Au3Zn (I41/acd): calculated and measured properties

### Volume
| source | value | notes |
|---|---|---|
| DFT-r2SCAN | 16.63 Å³/atom | calculated |
| expt. | 16.28 Å³/atom | diffraction |